First-principles data

PtCuGa (space group F-43m) by PBEsol → theoretical density 11.79 g cm⁻³, mean distance to the closest neighbouring atom 2.467 Å, length of lattice vector a 5.697 Å, mean distance between the gallium site and the 4 closest atoms 2.467 Å
LuSBr (space group Pmmn) by rev-vdW-DF2 → theoretical density 5.776 g cm⁻³, mean distance to the closest neighbouring atom 2.683 Å, length of lattice vector a 3.923 Å, b lattice parameter 5.257 Å, c lattice constant 7.999 Å, mean distance between the lutetium site and the 6 closest atoms 2.691 Å [experiment: density = 5.67 g/cm³ (FeOCl type, X-ray density)]
MgSnO3 (space group Pca2_1) by PBEsol → theoretical density 5.771 g cm⁻³, mean distance to the closest neighbouring atom 2.044 Å, length of lattice vector a 5.238 Å, b lattice parameter 7.828 Å, c lattice constant 5.361 Å, mean distance between the magnesium site and the 5 closest atoms 2.075 Å
VWS3Te (space group P3m1) by PBE+D3(BJ) → theoretical density 6.916 g cm⁻³, mean distance to the closest neighbouring atom 2.435 Å, length of lattice vector a 3.242 Å, c lattice constant 12.09 Å, mean distance between the vanadium site and the 6 closest atoms 2.366 Å
CuSe (space group F-43m) by r2SCAN → theoretical density 5.872 g cm⁻³, mean distance to the closest neighbouring atom 2.357 Å, length of lattice vector a 5.443 Å, mean distance between the selenium site and the 4 closest atoms 2.357 Å [experiment: CuSe (klockmannite, P63/mmc): density = 6.122 g/cm³ (298 K, X-ray density)]
CdZn5O6 (space group R3) by PBEsol → theoretical density 5.927 g cm⁻³, mean distance to the closest neighbouring atom 1.988 Å, length of lattice vector a 5.717 Å, c lattice constant 15.90 Å, mean distance between the cadmium site and the 4 closest atoms 2.177 Å
6H-perovskite LaBa3Ru2O9 by PBE → theoretical density 6.364 g cm⁻³, mean distance to the closest neighbouring atom 2.170 Å, length of lattice vector a 5.982 Å, c lattice constant 15.10 Å, mean distance between the lanthanum site and the 6 closest atoms 2.353 Å [experiment: a = 5.949, c = 14.998 Å (6-layer polytype, powder, 11 K, time-of-flight neutron Rietveld)]
TiSiO4 (space group Cc) by r2SCAN → theoretical density 1.887 g cm⁻³, mean distance to the closest neighbouring atom 1.649 Å, length of lattice vector a 9.673 Å, b lattice parameter 5.583 Å, c lattice constant 9.673 Å, conventional-cell β 109.5 deg
AlBP2 (space group Amm2) by PBE+D3(BJ) → theoretical density 2.215 g cm⁻³, mean distance to the closest neighbouring atom 1.988 Å, length of lattice vector a 6.794 Å, b lattice parameter 3.476 Å, c lattice constant 19.00 Å, average P-site bond length (first coordination sphere) 1.981 Å
HfVO4 (space group Pc) by PBEsol → theoretical density 7.829 g cm⁻³, mean distance to the closest neighbouring atom 1.896 Å, length of lattice vector a 4.884 Å, b lattice parameter 4.852 Å, c lattice constant 5.287 Å, conventional-cell β 96.49 deg
cubic perovskite BaZrO3, starting from the Pm-3m structure by PBEsol → theoretical density 6.285 g cm⁻³, mean distance to the closest neighbouring atom 2.264 Å, length of lattice vector a 4.181 Å, shortest interatomic distance involving Zr 2.090 Å [experiment: density = 6.26 g/cm³ (cubic, theoretical (X-ray) density), a = 4.195 Å (cubic perovskite, powder, XRD Rietveld refinement)]
NaSb (space group P6_3/mmc), initial structure: wurtzite by PBEsol → theoretical density 3.374 g cm⁻³, mean distance to the closest neighbouring atom 2.962 Å, length of lattice vector a 5.270 Å, c lattice constant 5.925 Å, shortest interatomic distance involving Na 2.962 Å [experiment: NaSb (monoclinic, P21/c): density = 4.03 g/cm³ (calculated from crystal structure)]
K2AgF3 (space group P-3m1) by PBEsol → theoretical density 3.945 g cm⁻³, mean distance to the closest neighbouring atom 2.551 Å, length of lattice vector a 3.685 Å, c lattice constant 8.701 Å, mean distance between the potassium site and the 6 closest atoms 2.624 Å
GaAsP2S6 (space group P2_1) by rev-vdW-DF2 → theoretical density 2.988 g cm⁻³, mean distance to the closest neighbouring atom 2.142 Å, length of lattice vector a 6.305 Å, b lattice parameter 7.314 Å, c lattice constant 9.621 Å, conventional-cell β 91.62 deg
HTaO3 (space group R-3c) by r2SCAN → theoretical density 8.565 g cm⁻³, mean distance to the closest neighbouring atom 1.567 Å, length of lattice vector a 4.648 Å, c lattice constant 14.29 Å, mean distance between the hydrogen site and the 6 closest atoms 2.164 Å
Ti2W3 (space group C2/m) by PBEsol → theoretical density 13.70 g cm⁻³, mean distance to the closest neighbouring atom 2.718 Å, length of lattice vector a 13.05 Å, b lattice parameter 4.438 Å, c lattice constant 2.735 Å, conventional-cell β 97.93 deg
CSi13 (space group R3) by r2SCAN → theoretical density 2.436 g cm⁻³, mean distance to the closest neighbouring atom 2.195 Å, length of lattice vector a 9.864 Å, c lattice constant 9.153 Å, mean distance between the carbon site and the 4 closest atoms 1.958 Å
SnO2 (space group P3121) by PBE → theoretical density 4.550 g cm⁻³, mean distance to the closest neighbouring atom 1.971 Å, length of lattice vector a 5.464 Å, c lattice constant 6.382 Å, shortest interatomic distance involving Sn 1.971 Å [experiment: SnO2 (cassiterite, P42/mnm): density = 6.9 g/cm³ (specific gravity)]
BaSnS3 (space group P6_3/mmc) by PBE → theoretical density 4.398 g cm⁻³, mean distance to the closest neighbouring atom 2.753 Å, length of lattice vector a 6.951 Å, c lattice constant 6.356 Å, mean distance between the tin site and the 6 closest atoms 2.573 Å [experiment: BaSnS3 (monoclinic): density = 4.14 g/cm³ (experimental)]
Ni8CN (space group Fm-3m) by PBE → theoretical density 7.906 g cm⁻³, mean distance to the closest neighbouring atom 2.019 Å, length of lattice vector a 7.467 Å, average Ni-site bond length (first coordination sphere) 2.382 Å
rock salt GeS (space group Fm-3m) by rev-vdW-DF2 → theoretical density 4.389 g cm⁻³, mean distance to the closest neighbouring atom 2.705 Å, length of lattice vector a 5.411 Å, shortest interatomic distance involving Ge 2.705 Å [experiment: GeS (amorphous): density = 3.31 g/cm³ (red-brown form, specific gravity)]
Nb5Ge3 (space group I4/mcm) by PBE → theoretical density 8.438 g cm⁻³, mean distance to the closest neighbouring atom 2.672 Å, length of lattice vector a 10.20 Å, c lattice constant 5.159 Å, average Nb-site bond length (first coordination sphere) 2.891 Å [experiment: density = 8.55 g/cm³ (W5Si3 type, X-ray density), a = 10.14, c = 5.15 Å (W5Si3 type, phase composition given as NbGe0.54)]
TaReSe4 (space group P-6m2) by PBE+D3(BJ) → theoretical density 9.326 g cm⁻³, mean distance to the closest neighbouring atom 2.551 Å, length of lattice vector a 3.385 Å, c lattice constant 12.26 Å, mean distance between the tantalum site and the 6 closest atoms 2.585 Å
RuCoPtSi6 (space group I4mm) by PBE → theoretical density 6.562 g cm⁻³, mean distance to the closest neighbouring atom 2.384 Å, length of lattice vector a 3.859 Å, c lattice constant 17.79 Å, mean distance between the platinum site and the 8 closest atoms 2.516 Å
Cd3In2 (space group P-3m1) by PBE → theoretical density 7.017 g cm⁻³, mean distance to the closest neighbouring atom 3.033 Å, length of lattice vector a 4.844 Å, c lattice constant 6.602 Å, average Cd-site bond length (first coordination sphere) 3.204 Å
Sc2GaN3 (space group Immm) by PBEsol → theoretical density 5.226 g cm⁻³, mean distance to the closest neighbouring atom 2.169 Å, length of lattice vector a 3.111 Å, b lattice parameter 4.467 Å, c lattice constant 9.222 Å, mean distance between the gallium site and the 6 closest atoms 2.182 Å
V2O5 (space group Cmmm) by PBE → theoretical density 3.702 g cm⁻³, mean distance to the closest neighbouring atom 1.820 Å, length of lattice vector a 3.640 Å, b lattice parameter 12.31 Å, c lattice constant 3.642 Å, mean distance between the vanadium site and the 6 closest atoms 1.886 Å [experiment: V2O5 (Pmmn): density = 3.35 g/cm³ (298 K)]
CuCo2O4 (space group Fd-3m), +0.8% biaxial strain in the (001) plane by PBE → theoretical density 6.055 g cm⁻³, mean distance to the closest neighbouring atom 1.924 Å, min. O–1NN distance 1.915 Å, maximum distance from O to its first-shell neighbors 1.973 Å, (001) out-of-plane strain -1.182 %
MgZnO2 (space group P-4m2), at 15 GPa by PBEsol → theoretical density 4.986 g cm⁻³, mean distance to the closest neighbouring atom 1.930 Å, min. O–1NN distance 1.927 Å, maximum distance from O to its first-shell neighbors 1.938 Å, relative volume change -14.49 %
Li2HSeCl (space group Imma) by PBEsol → theoretical density 2.199 g cm⁻³, mean distance to the closest neighbouring atom 2.015 Å, length of lattice vector a 6.381 Å, average Se-site bond length (first coordination sphere) 1.476 Å
CuS (space group P6_3mc) by r2SCAN → theoretical density 4.609 g cm⁻³, mean distance to the closest neighbouring atom 2.233 Å, length of lattice vector a 3.603 Å, mean distance between the copper site and the 4 closest atoms 2.238 Å [experiment: CuS (P63/mmc): density = 4.68 g/cm³]
CdSrF2I2 (space group R-3m) by PBEsol → theoretical density 5.133 g cm⁻³, mean distance to the closest neighbouring atom 2.709 Å, length of lattice vector a 4.039 Å, c lattice constant 33.79 Å, mean distance between the cadmium site and the 6 closest atoms 2.935 Å